DFT results

DFT (PBEsol) gives Fr2CdTe2 (Ibam, no. 72) a CBM effective mass of 0.19 m_0.
DFT (PBEsol) gives CaMg3C4N8 (R-3m, no. 166) a second-order elastic constant C33 of 324.9 GPa, a second-order elastic constant C44 of 6.18 GPa, a highest zone-center phonon frequency of the computed cell of 2126 cm⁻¹, an E_mix (ref. MgCN2 and CaCN2, both R-3m) of 19.98 meV/atom and a Hill-averaged Poisson ratio of 0.372.
rVV10 gives Sc6S2Se2Te5 (C2/m, no. 12) (remark: without LO-TO splitting) a maximum zone-center phonon frequency (no LO-TO splitting) of 321 cm⁻¹.
DFT (r2SCAN) predicts that wurtzite GaP (P63mc, no. 186) (-0.75% (11-20) biaxial strain) has a V/N of 20 Å3/atom. In experiments on unstrained GaP (F-43m), the volume is 20.24 Å³/atom (diffraction).